First-principles data

Task: estimate the optB88-vdW result for a substitutional Cd impurity at the Zn site in MgZn3S4 (P-43m) (1 in 12).
Answer: theoretical widest band gap in the vicinity of the Fermi level 2.229 eV and theoretical gap between the highest occupied and lowest unoccupied levels 2.229 eV
In the lab, Zn0.75Mg0.25S (alloy, P63mc) shows a band gap of 3.95 eV (film, 300 K, optical transmission).